* BeZnSe2 [#8]: r2SCAN0 calculated minimum direct energy gap 4.484 eV
* NaCl3 [#166], +0.5% uniaxial strain along [1-100]: DSH calculated minimum direct energy gap 5.542 eV
* NaFeAlH6 [#149], -1.5% biaxial strain in the (0001) plane: r2SCAN calculated minimum direct energy gap 1.772 eV
* rock-salt BaS, +2.4% biaxial strain in the (111) plane: QSGW calculated minimum direct energy gap 4.281 eV; vs lab value: unstrained BaS (NaCl type, Fm-3m): smallest direct gap 3.94 eV (single crystal, 2 K, direct gap at X point)
* TeAsBr [#12]: GW (G0W0 from PBE) calculated minimum direct energy gap 1.472 eV
* USb2O6 [P-3m1]: DD-RSH-CAM calculated minimum direct energy gap 2.823 eV
* CsGaSe3 [#9], +3% shear strain between [100] and [010]: AK13 calculated minimum direct energy gap 2.862 eV; vs lab value: CsGaSe3 (P21/c): optical gap 2.17 eV (at an unstated temperature, by diffuse reflectance, on a powder)
* montroydite (HgO): DSH calculated minimum direct energy gap 3.705 eV
* Mg3CdBeSeTe4 [#8]: HSE06 calculated minimum direct energy gap 2.387 eV
* CsY2TlS4 [#187], on the lattice of CsY2TlSe4: DSH calculated minimum direct energy gap 3.835 eV
* CdSn3O4 [#107], at 4 GPa: r2SCAN+D3(BJ) calculated minimum direct energy gap 1.325 eV
* CaPb2Hf3O9 [#65], at 4.5 GPa: DSH (remark: doubtful: differences from other cells or methods may come from unequal k-meshes, smearings or other settings) calculated minimum direct energy gap 5.002 eV
* RbScGaF7 [#38], +2.4% uniaxial strain along [001], other dimensions held: r2SCAN calculated minimum direct energy gap 5.593 eV
* Na2ZnSnS4 [I-42m]: SCAN calculated minimum direct energy gap 1.899 eV; vs lab value: Na2ZnSnS4 (tetragonal, I-4): band gap 3.1 eV
* Ga2O3 [#60]: PBE0@PBE calculated minimum direct energy gap 5.017 eV; vs lab value: Ga2O3 (β, C2/m): smallest direct gap 4.9 eV (ARPES)
* Ag2Li2TiS4 [#121], -2% uniaxial strain along [001]: HSE06 calculated minimum direct energy gap 3.182 eV, optical transition energy (median) 5.900 eV
* In3AlGaPAs4 [#5], -3% biaxial strain in the (100) plane: HSE06 (remark: doubtful: the cell may not be fully relaxed) calculated minimum direct energy gap 1.259 eV, elastic strain energy 17.23 meV atom⁻¹
* Zn6SSe4Te [#156]: HSE06@PBE calculated minimum direct energy gap 1.287 eV
* BaNiO3 [#186], -1% biaxial strain in the (10-10) plane: DD-PBE0 calculated minimum direct energy gap 2.873 eV
* ordered Ba0.25Sr0.75O2 [#25], +1.12% shear strain between [001] and [100]: DD-r2SCANH calculated minimum direct energy gap 6.481 eV, optical transition energy (median) 13.62 eV
* GeSiCSn [#24], -1% uniaxial strain along [010]: mBEEF calculated minimum direct energy gap 1.055 eV
* Sr2CdH6 [#164], on the lattice of Sr2MgH6: HSE06 calculated minimum direct energy gap 2.413 eV
* PbFBr [#63], started as Cmcm: WC calculated minimum direct energy gap 2.812 eV
* Ar [#194], at 8 GPa: HSE06+D3 calculated minimum direct energy gap 11.28 eV; vs lab value: Ar (solid, Fm-3m) at ambient pressure: band gap 14.17 eV (Wannier exciton series limit, exciton absorption spectra)
* AuNbN2 [R-3m]: LDA (remark: doubtful: the gap is so narrow that the bands may be crossed or inverted) calculated minimum direct energy gap 0.036 eV
* Ge-III, +3% biaxial strain in the (100) plane, other dimensions held: revPBE0 calculated minimum direct energy gap 1.331 eV, optical transition energy (median) 3.308 eV
* C10H14O4Pt [#2]: LDA calculated minimum direct energy gap 2.372 eV
* Cs2NaLi2Br5 [#1], +3% uniaxial strain along [100]: PBEsol calculated minimum direct energy gap 4.106 eV
* BaCaHf2O6 [P4/mmm]: evGW0@r2SCAN calculated minimum direct energy gap 5.899 eV
* PdSBr [C2/m]: vdW-DF-cx calculated minimum direct energy gap 0.785 eV
* C14H14Cl2N2O4Pt [#15], at 1.5 GPa: rVV10 calculated minimum direct energy gap 2.007 eV
* CsO2Cl [#63], -1.5% biaxial strain in the (100) plane: HSE06 calculated minimum direct energy gap 4.627 eV, orientationally averaged effective hole mass (harmonic average) 2.229 m_0, elastic strain energy 0.818 meV atom⁻¹, mean in-plane stress (negative in compression) -0.255 GPa